Calculated properties

Experimentally, TiO2 (P42/mnm) has an ionisation energy of 8.2 eV ((110) face). With HSE06 hybrid DFT, we obtain for the (110) surface plane of titanium(IV) oxide-II (10.5 Å film) an ionisation energy of 8.3 eV.